compound, space group, observed, functional, remark, highest Γ-point phonon frequency [cm-1]
portlandite calcium hydroxide, -, "highest zone-centre phonon = 3645 cm⁻¹ (brucite type, powder, infrared spectroscopy)", "PBEsol, harmonic, on the crystal relaxed again in that", without LO-TO splitting, 3660
α-molybdenum trioxide, -, "highest zone-centre phonon = 1004 cm⁻¹ (298 K, b_u Mo-O1 stretch, infrared spectroscopy)", r2SCAN+D4, without LO-TO splitting, 1061
scheelite SrWO4, I41/a, highest zone-centre phonon = 921 cm⁻¹ (room-temperature Raman scattering), "PET-OMat, harmonic, on a structure that the potential relaxed and DFT didn't", without LO-TO splitting, 861
HgCl (mercurous chloride), No. 139, "highest zone-centre phonon = 270 cm⁻¹ (A1g symmetric Hg-Cl stretch, Raman)", AM05, without LO-TO splitting, 284
NiO (nickel oxide), No. 225, "highest zone-centre phonon = 399 cm⁻¹ (at room temperature, by infrared reflectivity, on a single crystal)", LAK, without LO-TO splitting, 366
GdK₃F₆, No. 14, -, "PET-OMat, harmonic, on a structure that the potential relaxed and DFT didn't", without LO-TO splitting, 442
CdO (cadmium oxide), No. 225, "highest zone-centre phonon = 262 cm⁻¹ (rocksalt, infrared measurements)", HSE06+D3, without LO-TO splitting, 274
hexagonal indium nitride, -, "InN (F-43m): highest zone-centre phonon = 457 cm⁻¹ (film, Raman scattering)", SCAN, without LO-TO splitting, 572